Calculated properties

At the DFT (PBEsol) level, YNiAl2 in P4/mmm shows a mean atomic volume of 17.3 Å³/atom. At the HSE06+BSE level, ordered Mg0.875Cd0.125O in Pmmm, no. 47 shows a lowest direct exciton binding energy of 0.845 eV and a refractive index n at 589 nm with electron-hole interaction of 1.831. According to PET-OMat-S (machine-learned potential), LaIn2BiTe3S in Pm, no. 6 has a Debye temperature from elastic constants of 134.1 K. According to r2SCAN+rVV10, SnCuGe in F-43m, no. 216 has a theoretical energy band gap of 0.00 eV. At the mBEEF level, Hf2Ge in I4/mcm, no. 140 shows a ΔE_f of -0.68 eV/atom. At the DD-PBE0 level, GaAl3As3Sb in R3m shows a theoretical energy band gap of 1.12 eV. At the DFT-LDA level, NbPt in Amm2, no. 38 shows a density of states within about 0.2 eV of the Fermi energy of 0.987 states/eV per atom. At the HSE06 hybrid DFT level, SrMg5N2Sb2 in I4/mmm, no. 139 shows a theoretical energy band gap of 0.77 eV. According to r2SCAN+SOC, A15 Nb3Rh has a mean atomic volume of 17.1 Å³/atom. In the lab, it shows a volume of 16.73 Å³/atom (diffraction). According to PBEsol+DMFT, RuO2 in P42/mnm (+0.5% uniaxial strain along [100]) has a maximum dynamically screened moment of a d shell in the paramagnetic state of 0.663 μB, a largest instantaneous d-electron local moment of 1.665 μB and a quasiparticle mass enhancement of 1.692. At the DFT (PBEsol) level, Rb2Na2HfTe4 in C222, no. 21 shows a ΔE_f of -0.89 eV/atom. At the r2SCAN meta-GGA level, ordered Ga0.2Al0.8As in I-4m2, no. 119 shows a ΔE_f of -0.59 eV/atom. According to Tersoff (force field), ordered Ge0.125Si0.875 in P-43m, no. 215 (uniaxially strained by +2.4% along [111]) has a mean atomic volume of 20.6 Å³/atom. At the r2SCAN meta-GGA level, WCo2Ni in P4/mmm, no. 123 shows a frequency of the lowest Γ-point optical mode (negative values denote imaginary frequencies) of 136.7 cm-1. According to CAM-B3LYP, CuPN2 in I-42d, no. 122 has a theoretical smallest direct gap of 6.961 eV. According to MACE-MPA-0 (machine-learned potential), PbHfO3 in Ima2, no. 46 has a mean atomic volume of 15.8 Å³/atom. As measured, PbHfO3 (Pbam) has a volume of 14.10 Å³/atom (100 K, diffraction). According to HSE06 hybrid DFT, RuCuAl2 in R3m, no. 160 has a mean atomic volume of 13.9 Å³/atom. According to HSE06 hybrid DFT, LiAg2NbSeS3 in Cm, no. 8 has a volumetric mass density of 3.539 g/cm3, an average nearest-neighbour interatomic distance of 2.400 Å, a unit cell dimension a of 8.512 Å, a length of lattice vector b of 8.677 Å, a unit cell dimension c of 6.238 Å and a conventional unit cell angle β of 91.92 °. According to HSEsol, WGe in P213 has a theoretical energy band gap of 0.00 eV. At the r2SCAN+D3(BJ) level, Ba2SeH2 in I4/mmm, no. 139 (biaxially strained by +1% in the (100) plane, cell otherwise fixed) shows a theoretical smallest direct gap of 2.459 eV. According to WC, Cr in Im-3m, no. 229 has a density of states within about 0.4 eV of the Fermi energy of 0.752 states/eV per atom. At the HSE06 hybrid DFT level, PbZn3TeSSe2 in Cm, no. 8 shows a theoretical energy band gap of 1.85 eV. At the DFT-LDA level, KBaSeI in P4/mmm, no. 123 (remark: doubtful) shows a conduction-band effective mass of 0.41 m₀. According to DFT (PBEsol), Cu10InSn in C2/m, no. 12 (remark: without LO-TO splitting) has a maximum zone-center phonon frequency (no LO-TO splitting) of 240 cm-1.